Simulation summary

Compound; Space group; System; expt.; Functional; Result
InTi2O; P63/mmc, No. 194; -; -; r²SCAN+rVV10; V/N 14.1 Å3/atom
Be2CdTe3(0 1 0) slab; Cmc21, No. 36; -; -; r²SCAN+rVV10; specific surface energy 0.45 J m-2
2H-TaS2; -; -; -; r²SCAN, for the best-conducting or the mean polarisation; lowest plasmon energy (best-conducting or mean polarization) 1.12 eV
orthorhombic SnCdO3(1 2 0) slab; -; -; -; r2SCAN; specific surface energy 1.42 J m-2
BiLa6Ca3P2S6; R-3, No. 148; -; -; r2SCAN; theoretical electronic band gap 0.00 eV
ZrW3O8; Pm-3m; temperature: 300; -; r²SCAN+U; "four-phonon contribution to the total scattering rate of heat-carrying phonons at 300 K (BTE, r2SCAN+U) 2.4 %; r2SCAN+U BTE phonon MFP at 50% thermal conductivity accumulation at 300 K 53.9 nm"
Tl2RhIrS4; R-3m; -; -; r²SCAN+rVV10; V/N 20.1 Å3/atom
As2Se3; P21, No. 4; -; "As2Se3 (amorphous, glass): density 4.64 g/cm³; As2Se3 (phase not stated): cohesive energy 2.93 eV per atom (heats of formation)"; r²SCAN+rVV10; "density 4.72 g/cc; energy relative to competing phases 12 meV atom⁻¹; energy of cohesion 2.97 eV/atom"
Bi2NbRb7Sb2; Imma, No. 74; -; -; r²SCAN+rVV10; magnetization M 0.00 μ_B/atom
Cs6SCl; C2/m; -; -; vdW-DF3-opt2; magnetization M 0.00 μ_B/atom
Pd4BiLa3O10; Pm, No. 6; -; -; r²SCAN with the gap of HSE06, with independent particles; "film extinction coefficient at 193 nm 1.17; index of refraction of the film at 193 nm 2.39"
HgBi3Ba4O12; R-3c, No. 167; -; -; r²SCAN+rVV10, from the optical spectrum; intraband plasma energy ħω_p 2.67 eV
SrP; P-62m, No. 189; -; volume 28.14 Å³/atom (diffraction); r2SCAN; V/N 28.5 Å3/atom
ZnSe; P4/nmm, No. 129; carriers: both; -; full matrix elements in PBEsol, on HSE06's bands; hole mobility μh (full matrix elements) 38 cm2/V·s
TiHfAg4Se6; P3, No. 143; -; -; r²SCAN+rVV10; ΔHf -0.69 eV/atom
Mn2LuPbTe8; P4mm, No. 99; -; -; r²SCAN+rVV10; "density 6.71 g/cc; energy relative to competing phases 82 meV atom⁻¹; energy of cohesion 3.41 eV/atom; total DOS at the Fermi energy 0.42 per eV per atom"
Ta2O3Br3; Amm2; gap: G0W0, wavelength: 421, thickness: 500; -; r²SCAN with independent particles and G0W0's gap, at long wavelengths; "zero-frequency IPA refractive index n(0) 1.88; zero-frequency birefringence at the independent-particle level 0.145"
CuMoO4-III; P-1; -; formation enthalpy -225 kcal/mol (298 K); r²SCAN+U; ΔHf -1.56 eV/atom
Mg3H2O2(0001) slab; R-3m, No. 166; -; -; r²SCAN+rVV10; ionization potential (IP) 7.35 eV
SnHf2BaS6; Pmn21, No. 31; -; -; HSEsol; V/N 22.8 Å3/atom
TaRbN2(1 0 1) slab; I-42d, No. 122; -; -; r2SCAN; specific surface energy 1.51 J m-2
Ru2SrO6; P-31m, No. 162; start: r²SCAN; -; spin-polarised G₀W₀@r²SCAN; E(lowest empty d) − E_CBM (G0W0, r2SCAN starting point) 0.00 eV
PtNiMg2Ca8; P-4m2, No. 115; -; -; r2SCAN; V/N 30.9 Å3/atom
SnGa2ZnP4; I-42m, No. 121; -; -; HSE06+D3; "theoretical lowest direct bandgap 2.12 eV; theoretical band gap with SOC 2.00 eV; density 4.47 g/cc; energy relative to competing phases 7 meV atom⁻¹"
PbI2; P63/mmc, No. 194; temperature: 600, bands: hse06, carriers: holes, doping: 19; -; AMSET without the carriers' screening of phonons (r²SCAN's bands fitted to HSE06's, with spin-orbit coupling); "thermoelectric power from AMSET for 10¹⁹ holes/cm³ at 600 K 424 μV/K; (S²σ)_max for hole doping (AMSET, T = 600 K) 5.9 μW/(cm K²); maximum p-type power factor along the best axis at 600 K from AMSET 6.5 μW/(cm K²); p-type power factor anisotropy at 600 K (AMSET, best-axis peak over worst-axis value at the same doping) 1.3; p-type zT_max at 600 K for an assumed κ_lat 0.27"
YPO4; P6222, No. 180; temperature: 300; YPO4 (I41/amd): thermal conductivity 12.02 W/(m K) (polycrystal, 98% dense, 293 K, from thermal diffusivity and specific heat); Boltzmann equation in PET-MAD, on a structure that the potential relaxed and DFT didn't; "directionally averaged lattice contribution to the thermal conductivity at 300 K (MLFF + BTE) 3.20 W/m-K; lattice thermal conductivity along the most conductive direction at 300 K from the Boltzmann transport equation with a machine-learned potential 4.42 W/m-K; min. principal κL (300 K, BTE, MLIP) 2.60 W/m-K; anisotropy factor κ_lat(max)/κ_lat(min) at T = 300 K from the BTE with MLIP force constants 1.70; average isotopically pure lattice thermal conductivity at 300 K (BTE, machine-learning potential) 3.23 W/m-K; phonon ⟨Γ/ω⟩ at 300 K (MLIP, BTE) 2.19 %"
Os6ReV; P-6m2, No. 187; -; -; PBEsol; magnetization M 0.00 μ_B/atom
MnMgF4; P21/c, No. 14; -; -; r²SCAN+U; ΔHf -3.40 eV/atom
RuTc; Pmma, No. 51; -; -; r2SCAN; ΔHf -0.08 eV/atom
ZnSi2PN5; P21, No. 4; -; -; r2SCAN; incompressibility 156 GPa
Y2Pd2O7; Fd-3m; -; -; Meep, on r²SCAN with the gap of HSE06; "extinction ratio of the wire grid at 193 nm 13.8 dB; wire-grid transmittance T at λ = 193 nm 25 %"
AuCs3Br; Ama2, No. 40; -; -; r2SCAN; "width of the transparency window above the lowest plasmon 0.00 eV; hyperbolic window width ΔE 0.27 eV; C* value in CIELAB colour space 10; lightness L* 22; redness (a*) -2; color coordinate b* -10"